compound; space group; case; measured; theory; remark; result
orthorhombic Ca₂Pt₂Al; Immm; +1.5% uniaxial strain along [001]; -; WC; -; density of states within about 0.2 eV of the Fermi level 0.417 states/eV per atom
orthorhombic Zr₅Bi; Cmmm; -; -; PBEsol; -; "density of states within about 0.2 eV of the Fermi level 1.122 states/eV per atom; shear modulus (Hill average) 25.06 GPa; Young's modulus (Hill average) 69.32 GPa; Poisson's ratio (Hill average) 0.383; longitudinal speed of sound in a polycrystal 4.013 km/s; transverse speed of sound in a polycrystal 1.746 km/s"
orthorhombic Ce₂O₂Cl₅; Cmmm; -2.25% biaxial strain in the (010) plane, other dimensions held; -; MS0; -; "density of states within about 0.2 eV of the Fermi level 0.601 states/eV per atom; energy relative to the unstrained cell 14.24 meV/atom; mean in-plane stress, positive in tension -3.798 GPa"
MnGa4; Im-3m; -; ordered moment = 0.8 μB (cubic PtHg4 type, for Mn, 1.5 K, neutron powder diffraction); PBEsol+SOC; not the ground state; "density of states within about 0.2 eV of the Fermi level 0.446 states/eV per atom; largest spin moment on one atom 0.584 μB; largest orbital moment on one atom, in size 0.005 μB"
VCo; Pm-3m; -; -; v2-sregTM; -; "density of states within about 0.2 eV of the Fermi level 0.671 states/eV per atom; mean Fermi velocity 3.021 10⁵ m/s; spin polarisation near the Fermi level 65.22 %; largest spin moment on one atom 1.329 μB"
orthorhombic WCo₅Pd₂; Fmmm; -; -; r2SCAN-L; -; "density of states within about 0.2 eV of the Fermi level 1.190 states/eV per atom; spin polarisation near the Fermi level -51.31 %; largest spin moment on one atom 1.364 μB"
tetragonal Hf₅Zn₄Al; P4/mmm; -; -; HSE06; doubtful; density of states within about 0.2 eV of the Fermi level 0.310 states/eV per atom
TiMo4; I4/m; -; -; AM05; -; density of states within about 0.2 eV of the Fermi level 0.621 states/eV per atom
TaAu; P4/mmm; -; -; SCAN; -; "density of states within about 0.2 eV of the Fermi level 0.578 states/eV per atom; mean Fermi velocity 7.016 10⁵ m/s"
tetragonal Ni₄CoAl₅; P4/mmm; -; -; MS-PBEl; doubtful; density of states within about 0.2 eV of the Fermi level 0.422 states/eV per atom
tetragonal YCoRuGe₂; I4̄m2; -; -; r2SCAN; -; density of states within about 0.2 eV of the Fermi level 0.405 states/eV per atom
CaLaAuZn; F-43m; -; -; r2SCAN; -; "density of states within about 0.2 eV of the Fermi level 0.671 states/eV per atom; mean Fermi velocity 4.529 10⁵ m/s"
Zn8Pb; I4/mmm; -; -; HSE06; -; density of states within about 0.2 eV of the Fermi level 0.259 states/eV per atom
hexagonal MoNi₇; P6̄m2; +1% biaxial strain in the (0001) plane, other dimensions held; -; r2SCAN; -; "density of states within about 0.2 eV of the Fermi level 1.125 states/eV per atom; energy relative to the unstrained cell 3.804 meV/atom; mean in-plane stress, positive in tension 5.305 GPa"
Y2Co5As2; P4/mmm; on the lattice of Y2Co5P2; -; MS-PBEl; -; "density of states within about 0.2 eV of the Fermi level 0.626 states/eV per atom; spin polarisation near the Fermi level -24.26 %; largest spin moment on one atom 1.254 μB"
rhombohedral PdZrF₆; R3̄; at 1.5 GPa; -; PBEsol+SOC; -; density of states within about 0.2 eV of the Fermi level 1.066 states/eV per atom
tetragonal TiAu₄; I4/m; +0.5% uniaxial strain along [100]; -; r2SCAN; -; density of states within about 0.2 eV of the Fermi level 0.647 states/eV per atom
orthorhombic Sr₄AuCu₃; Pmm2; -; -; vdW-DF-cx; -; density of states within about 0.2 eV of the Fermi level 0.526 states/eV per atom
monoclinic Mo₂GaC; C2/m; -; -; HSE06; doubtful: differences from other cells or methods may come from unequal k-meshes, smearings or other settings; density of states within about 0.2 eV of the Fermi level 0.344 states/eV per atom
hexagonal VNi₃; P6₃/mmc; -; -; PBEsol; -; density of states within about 0.2 eV of the Fermi level 0.865 states/eV per atom
tetragonal RuCo₅Al₄; P4/mmm; at 5 GPa; -; MN15-L; -; "density of states within about 0.2 eV of the Fermi level 0.430 states/eV per atom; spin polarisation near the Fermi level -13.85 %; largest spin moment on one atom 1.676 μB"
trigonal Fe₂Pt; P3̄m1; -; -; HSE06; -; "density of states within about 0.2 eV of the Fermi level 0.366 states/eV per atom; spin polarisation near the Fermi level -41.13 %; largest spin moment on one atom 3.472 μB"
trigonal Mo₂SnS₃Se₃; P3m1; -; -; LDA; -; density of states within about 0.2 eV of the Fermi level 0.316 states/eV per atom
hexagonal Ge₂Si; P6₃/mmc; on the lattice of Ni2Si; -; PBEsol; -; density of states within about 0.2 eV of the Fermi level 0.371 states/eV per atom